crystal  symmetry  case  method  remark  result  expt.
MgCdZn4Te6  P3m1  -  GGA-PBEsol  -  bulk elastic modulus 46 GPa  -
NbMo7  P4/mmm  at 5 GPa  r²SCAN  -  cell volume per atom 15.6 Å3/atom  -
CSe2  P42/mnm  -  rev-vdW-DF2  -  calculated direct band gap 2.305 eV  -
InPd4BiSb2  Cm  Cm order  r²SCAN  -  E_f -0.43 eV/atom  -
Sc5PSe4  I4/m  [100] axis strained by +1.6%, remaining dimensions unchanged  r²SCAN-L  -  electronic DOS in a window of about ±0.2 eV centered on the Fermi energy 0.505 states/eV per atom  -
Ga3Al2N4P  Cm  -  SevenNet-0 (machine-learned potential)  -  cell volume per atom 12.8 Å3/atom  -
ordered Mg0.25Cd0.5Zn0.25S  P-42m  keeping the MgCd2ZnSe4 lattice  GAM  -  elastic modulus C33 42.48 GPa; elastic modulus C44 20.97 GPa; ν_VRH 0.189; aggregate compressional wave velocity VP 3.833 km/s; shear sound speed (polycrystalline) 2.374 km/s; Debye temperature from elastic constants 254.5 K  -
Ag2CuIn3  P3m1  -  RPA@r²SCAN  -  E_f 0.10 eV/atom  -
ZrMo3S8  Imm2  (010) plane strained biaxially by +1%  r²SCAN+D3(BJ)  -  a-axis length 3.285 angstrom; b-axis length 24.34 angstrom; unit cell dimension c 5.734 angstrom; density ρ 4.603 g/cm3; avg. NN distance rNN 2.432 angstrom; minimum first-shell coordination distance d_min of S 2.417 angstrom  -
MnRh2In  P4/mmm  biaxially strained by +2% in the (001) plane, cell otherwise fixed  AM05  -  electronic DOS in a window of about ±0.2 eV centered on the Fermi energy 0.732 states/eV per atom; average Fermi velocity 2.463 10⁵ m/s; spin polarisation in the vicinity of the Fermi level 63.27 %; largest atomic spin magnetic moment 3.729 μ_B  -
Cs2PbHgCl6  Fm-3m  -3.6% uniaxial strain along [111]  HSE  doubtful  average electron effective mass 0.28 m₀  -
Tl2SnF2Cl4  C2/m  +2% biaxial strain in the (001) plane, other dimensions held  r²SCAN+rVV10  -  reciprocal of the direction-averaged inverse hole effective mass 0.811 m₀; ΔE vs. the undeformed cell 1.384 meV/atom; ⟨σ∥⟩ (tension positive) 0.717 GPa  -
TiNiPtCu  Pmmm  P = 6 GPa  HSE12s  -  calculated bandgap 0.00 eV  -
Cd2HgSeTe2  Imm2  keeping the Pb2HgSeTe2 lattice  GGA-PBEsol  doubtful: a control may not isolate what it is meant to, or may not be quite as described  electronic DOS in a window of about ±0.2 eV centered on the Fermi energy 0.560 states/eV per atom  -
MnCo2Al  P4/mmm  -  PBEsol+DMFT  -  max. long-lived d moment (PM state) 3.281 μ_B; highest instantaneous on-site magnetic moment of the d electrons 3.493 μ_B  -
ordered ZrRhSb0.25As0.75  P-43m  -1.5% strain applied along the [001] axis  OFR2  -  reciprocal of the direction-averaged inverse hole effective mass 0.372 m₀  -
AlB4N5  I-4  +1.5% strain applied along the [001] axis  r²SCAN  -  reciprocal of the direction-averaged inverse hole effective mass 0.594 m₀; ΔE vs. the undeformed cell 2.455 meV/atom; stress along the uniaxial loading direction (positive for tension) 8.235 GPa  -
ordered GaP0.25As0.25Sb0.5  Amm2  P = 1 GPa  GGA-PBEsol  -  bulk elastic modulus 66 GPa  -
β-Li3TaO4  C2/c  -  GGA-PBEsol  -  cell volume per atom 9.3 Å3/atom  volume 9.39 Å³/atom (diffraction)
FePbTeO6  P312  -  PET-OMat-S (machine-learned potential)  doubtful: it relaxed to a cell whose proportions differ from the given one's by over 8%  lowest optical phonon frequency at Γ (imaginary shown as negative) 98.97 cm^-1  -
Mg2Sc2Hf  I4/mmm  keeping the Mg2Sc2Ti lattice  r²SCAN  -  electronic DOS in a window of about ±0.2 eV centered on the Fermi energy 0.716 states/eV per atom  -
HfSn3S7Se  R3m  -  r²SCAN  -  a-axis length 7.457 angstrom; unit cell dimension c 17.97 angstrom; density ρ 4.824 g/cm3; avg. NN distance rNN 2.579 angstrom  -
ZrNb2Ti3Ge2Si  Amm2  (010) plane strained biaxially by +1.2%  PET-OMat-S (machine-learned potential)  -  cell volume per atom 17.2 Å3/atom  -
CaCu3O4  Cmmm  [010] axis strained by -1.5%, remaining dimensions unchanged  r²SCAN+D3(BJ)  -  calculated bandgap 0.40 eV  -